First-principles data

compound, space group, case, experimental value, theory, remark, result
Pd2Al, Pnma, "Mn substituting for Al, 1 in 8", -, r²SCAN, doubtful: it includes the strain energy of another functional's geometry, substitutional energy 1.3 eV
SrAgTeF, P4/nmm, "(100) surface, 10.7 Å film", -, OFR2, -, electron affinity 2.5 eV
Nb2CN, Imm2, -, -, GGA-PBEsol, doubtful: it relaxed to a cell whose proportions differ from the given one's by over 8%, transverse acoustic velocity vT in polycrystalline form 4.764 km s⁻¹; Debye temperature from elastic constants 709.8 K
Y6Ga2Al, P-62m, "(10-10) surface, 6.7 Å film", -, BEEF-vdW, -, mean density of states in a window of roughly ±0.2 eV centred on EF 1.475 states/eV per atom
Ga3 Rh2 Ru1, "P-3m1, No. 164", "(10-10) facet, 7.3 Å thin film", -, GGA-PBEsol, -, work function 4.6 eV
Ag3 In2 La1, "P63/mmc, No. 194", "(10-10) facet, 8.3 Å thin film", -, r²SCAN, -, work function 4.1 eV
Mo1 S4 Ta1, "R3m, No. 160", "Fe_Ta defect, on 1 of 4 sublattice sites", -, HSE06+D3(BJ), -, mean density of states in a window of roughly ±0.4 eV centred on EF 0.124 states/eV per atom
Ge2 Ni1 Y1 Zn1, "I-4m2, No. 119", "(100) facet, 8.0 Å thin film", -, HISS, -, work function 4.2 eV
Mo3 Te8 V1, "Imm2, No. 44", -, -, PBEsol+DMFT, -, largest paramagnetic-state d-shell local moment at long times 0.628 Bohr magnetons; instantaneous d-shell moment (maximum over sites) 2.000 Bohr magnetons
ordered K2.5Li0.5Sb0.5As0.5, "R3m, No. 160", -, -, BEEF-vdW, -, bulk modulus 13 GPa
Cu1 V9, "Cmmm, No. 65", "(010) facet, 4.0 Å thin film", -, r2SCAN+rVV10, -, mean density of states in a window of roughly ±0.2 eV centred on EF 1.473 states/eV per atom
Al1 Mo1 Rh2, "P4/mmm, No. 123", "(110) facet, 9.9 Å thin film", -, r2SCAN+D3(BJ)+SOC, -, mean density of states in a window of roughly ±0.2 eV centred on EF 0.714 states/eV per atom
antiperovskite La3InN, "Pm-3m, No. 221", "V_In^× defect, 40-atom host supercell", -, GGA-PBEsol, -, mean density of states in a window of roughly ±0.4 eV centred on EF 0.689 states/eV per atom
Ag3TeSe3Br, R3m, "Sb substituting for Se, 1 in 12", -, TM, -, total spin magnetic moment of the cell 1 Bohr magnetons; maximum spin magnetic moment on a single atom 0.250 Bohr magnetons
RuCo2Al3, P4/mmm, "(110) surface, 4.1 Å film", -, HSE12, "doubtful: the cells may be in different spin or electronic states, so their differences needn't come from the stated change", work function 4.7 eV
Ag2 Cu2 In1, "R-3m, No. 166", "(10-11) facet, 5.0 Å thin film", -, LDA, -, calculated band gap 0.0 eV
Mg2CoWO6, R3, -, -, r²SCAN, -, maximum spin magnetic moment on a single atom 2.579 Bohr magnetons
Nb2 Ti1, "I4/mmm, No. 139", "(100) facet, 11.4 Å thin film", -, HSE, doubtful: it includes the strain energy of another functional's geometry, γ_surf 2.0 J/m2
Al3 As6 In4 Sb1, "Cm, No. 8", "V_As^× defect (site 3 of 6), 42-atom supercell, referenced to the pure elements", -, r2SCAN+rVV10, doubtful: it includes the strain energy of another functional's geometry, E_form 2.9 eV
Ge1 Pd9 Zr2, "P4/mmm, No. 123", "Ti_Zr defect, on 1 of 4 sublattice sites", -, GGA-PBEsol, -, mean density of states in a window of roughly ±0.4 eV centred on EF 0.249 states/eV per atom
Ga1 Rh3, "I4/mmm, No. 139", "(100) facet, 7.7 Å thin film", -, GGA-PBEsol, -, γ_surf 2.3 J/m2
O2 Sn1, "Fd-3m, No. 227", "(001) facet, 8.9 Å thin film", "bulk O2 Sn1 (rutile, P42/mnm): band gap 3.8 eV (powder, UV-vis-NIR diffuse reflectance)", HSE06@PBE, -, "calculated direct gap Eg,dir 2.665 eV"
Ag9Cu, P4/m, -, -, HISS, -, calculated band gap 0.0 eV
tetragonal WO3, "P4/nmm, No. 129", -, volume 13.83 Å³/atom (diffraction), vdW-DF3-opt1, -, volume 14 Å³ per atom
Ba1 Si2, "P6/mmm, No. 191", "Au_Si defect, doped with 12.5% gold", -, r²SCAN, -, mean density of states in a window of roughly ±0.4 eV centred on EF 0.389 states/eV per atom
Mn1 Ni3 Pd1, "C2, No. 5", -, -, BEEF-vdW, -, net spin moment 1.1 Bohr magnetons per atom
Ga1 Mn1 Ni1 Ru1, "F-43m, No. 216", -, -, r²SCAN, -, mean density of states in a window of roughly ±0.4 eV centred on EF 0.466 states/eV per atom; spin polarization ratio near the Fermi energy 69.96 %; maximum spin magnetic moment on a single atom 3.536 Bohr magnetons; orbital magnetic moment of the most magnetic element 0.029 Bohr magnetons
Ca2AuCu, P4/mmm, "neutral Au vacancy, 32-atom cell, from the pure elements", -, GGA-PBEsol, -, E_form 1.5 eV
Ag2 Cd1 S1 Se3 Sn1, "Cm, No. 8", "I_Se defect (site 2 of 2), on 1 of 12 sublattice sites", -, r2SCAN+D3(BJ), -, substitutional energy 0.5 eV
S7 Sc5, "C2/m, No. 12", "V_S^× defect (site 4 of 4), supercell of 36 atoms, under scandium-rich conditions", -, PET-OMAD-S (machine-learned potential), -, E_form 0.3 eV
ScHfRuCo, P4mm, "Zr substituting for Hf, 1 in 8", -, r²SCAN, -, mean density of states in a window of roughly ±0.4 eV centred on EF 0.360 states/eV per atom; spin polarization ratio near the Fermi energy 26.72 %; maximum spin magnetic moment on a single atom 1.162 Bohr magnetons
C1 N1 Nb2 Ta2, "P3m1, No. 156", "(11-20) facet, 6.2 Å thin film", -, r2SCAN+rVV10, -, work function 3.6 eV